## ReMoO6 [Pmm2], -1.5% uniaxial strain along [010]
PBEsol results
volume: 13 Å³/atom

## rubidium hexafluoroarsenate [R-3]
PBE results
remark: doubtful
volume: 19 Å³/atom

## O8 Si1 Zr3 [P2/m]
PBE results
volume: 12 Å³/atom

## ordered Sn0.25Si0.75 [R3m], under uniaxial strain of +0.5% in the [11-20] direction
PBEsol results
volume: 23 Å³/atom

## silver [Fm-3m]
PET-OMAD-S (machine-learned potential) results
volume: 17 Å³/atom
experiment: volume 17.06 Å³/atom (diffraction)

## Cd1 Mg2 O4 Zn1 [Pm], -0.8% equibiaxial strain in (001)
r2SCAN results
volume: 13 Å³/atom

## As1 B3 Ga1 N3 [Cm], pressure: 3 GPa
LDA results
volume: 11 Å³/atom

## magnesium tin nitride [P3m1], -0.8% equibiaxial strain in (11-20)
PBE results
volume: 14 Å³/atom